wurtzite indium monophosphide was studied in DFT-r2SCAN, where its electron effective mass equals 0.08 m_e. Experiment gives InP (P63mc) an electron mass of 0.078 m_e (nanostructure, along c, magneto-photoluminescence up to 29 T).
Within DFT-PBEsol, Al3Pd4La [C2/m] ((0001) biaxial strain, ε = -2%) (remark: doubtful: it relaxed to a cell whose proportions differ from the given one's by over 8%) is found to have a density of states within about 0.2 eV of the Fermi level of 0.507 states/eV per atom, an energy relative to the unstrained cell of 9.903 meV/atom and a mean in-plane stress, positive in tension of -4.631 GPa.
Ta5HfC3Ge3 [P3m1] was studied in DFT-r2SCAN, where its calculated band gap equals 0.00 eV.
SnC2N2S2 [P-1] was studied in HLE16, where its calculated smallest direct gap equals 3.081 eV. When it is measured, the optical gap is 3.37 eV (powder, diffuse reflectance).
Cu2SiTe3 [Cm] (Cm atomic arrangement) was studied in BEEF-vdW, where its density of states within about 0.4 eV of the Fermi level equals 0.344 states/eV per atom.
Within DFT-HSE06, MoSe2 (molybdenum(IV) selenide) [C2/m] (under 1 GPa pressure) is found to have a calculated band gap of 0.00 eV. When MoSe2 (P63/mmc) at ambient pressure is measured, the band gap is 1.09 eV (indirect, bulk).
C10H8Cl2F2N2Pt [P-1] (at 1.5 GPa) was studied in r2SCAN+D3(BJ) (remark: doubtful), where its hole mass (harmonic mean over directions) equals 7.035 m_e.
Within r2SCAN+D3(BJ), Al2TeS4 [C2/m] is found to have a mean distance from the Al site to its 4 nearest neighbours of 2.279 Å.